Task: estimate the DFT-r2SCAN result for rutile germanium dioxide.
Answer: cell volume per atom 9.3 Å³/atom
Experiment gives it a volume of 9.20 Å³/atom (diffraction).

Task: estimate the DFT-PBE result for In5AlP6 in P3m1.
Answer: cell volume per atom 25.4 Å³/atom

Task: estimate the PW91 result for Cl1 Ta2 in C2/m.
Answer: cell volume per atom 18.2 Å³/atom

Q: What does DFT-PBEsol give for MnZnSe2 in C2/m (+2% biaxial strain in the (001) plane)?
A: The cell volume per atom is 19.0 Å³/atom.

Task: estimate the PET-OMat-S (machine-learned potential) result for Si7 Sn1 in P-4m2.
Answer: cell volume per atom 22.1 Å³/atom

Q: What does DFT-PBE give for B1 Mg1 Ni1 in P6222?
A: The cell volume per atom is 11.3 Å³/atom.

Task: estimate the non-SCC DFTB (tight binding) result for silica in C2/c (uniaxial strain ∥ [001]: +0.8%).
Answer: cell volume per atom 14.0 Å³/atom
Experimentally, unstrained SiO2 (C2/c) has a volume of 17.22 Å³/atom (diffraction).

Task: estimate the DFT-PBEsol result for Ag1 Al3 in P4/mmm (-1% (001) biaxial strain).
Answer: cell volume per atom 16.0 Å³/atom

Task: estimate the DFT-PBEsol result for La2Pd2Bi in P4/mbm.
Answer: cell volume per atom 24.5 Å³/atom

Task: estimate the PET-OMat-S (machine-learned potential) result for Zn5Ge in R32 (remark: doubtful: it relaxed to a cell whose proportions differ from the given one's by over 8%).
Answer: cell volume per atom 16.6 Å³/atom

Task: estimate the PET-OMAD-S (machine-learned potential) result for potassium nitrate phase IV (+3% (001) biaxial strain).
Answer: cell volume per atom 16.3 Å³/atom
In experiments on unstrained KNO3 (Pnma), the volume is 15.96 Å³/atom (298 K, diffraction).

Task: estimate the r2SCAN+rVV10 result for γ-indium monoselenide in R3m.
Answer: cell volume per atom 29.4 Å³/atom

Q: What does SevenNet-l3i5 (machine-learned potential) give for Ag1 Hf2 In1 O6 in P4/mmm?
A: The cell volume per atom is 13.6 Å³/atom.

Q: What does DFT-PBEsol give for Ga1 N3 Sc2 in P-3m1 (uniaxial strain ∥ [11-20]: -1.6%)?
A: The cell volume per atom is 10.5 Å³/atom.

Q: What does PET-OMat-S (machine-learned potential) give for Mo1 N6 Ta2 W3 in P3m1 (+3% (11-20) biaxial strain)?
A: The cell volume per atom is 12.6 Å³/atom.

Q: What does DFT-PBEsol give for tetragonal barium titanate?
A: The cell volume per atom is 12.8 Å³/atom.
As measured, it has a volume of 12.81 Å³/atom (298 K, diffraction).